Computed values

GGA-PBE predicts that ScIn3O6 in R3 has a static relative permittivity of 15. GGA-PBEsol gives pseudocubic CdIn2Se4 (remark: doubtful) a static relative permittivity of 12. GGA-PBEsol predicts that ZrTiO4 in I4_1/a has a static relative permittivity of 33. Measurements on ZrTiO4 (alpha-PbO2 type, Pbcn) find a static permittivity of 42.4 (ceramic, at 8.3 GHz). GGA-PBE gives rutile GeO2 in P4_2/mnm (remark: doubtful) a static relative permittivity of 15. As measured, GeO2 (P42/mnm) has a static permittivity of 14.5 (single crystal, in the basal plane, infrared reflectance). GGA-PBE gives BaSeS in Cc (remark: doubtful) a static relative permittivity of 12. GGA-PBEsol gives SrCaMg2O8 in P-1 a static relative permittivity of 10. GGA-PBEsol predicts that ferroelectric LiNbO3 in R3c has a static relative permittivity of 38. Experiment gives it a static permittivity of 28 (single crystal, along polar axis). r²SCAN predicts that ZrSiO4 in P2 has a static relative permittivity of 6. Experimentally, ZrSiO4 (tetragonal, I41/amd) has a static permittivity of 12. GGA-PBE gives HfZrSi2O8 in I-4m2 a static relative permittivity of 13. GGA-PBE gives rock-salt MgSe in Fm-3m a static relative permittivity of 19. GGA-PBE gives Sr2SeS in P4/mmm a static relative permittivity of 13. GGA-PBEsol predicts that SnSiO4 in C2221 has a static relative permittivity of 5. GGA-PBEsol gives In2Al2S3Se in Pm a static relative permittivity of 16. GGA-PBEsol predicts that Cs3RbH4 in Pm-3m has a static relative permittivity of 11. GGA-PBE gives InGa2AlP2As2 in Pm (remark: doubtful) a static relative permittivity of 14. GGA-PBEsol gives Cu2InGaO4 in P-3m1 (remark: doubtful) a static relative permittivity of 10.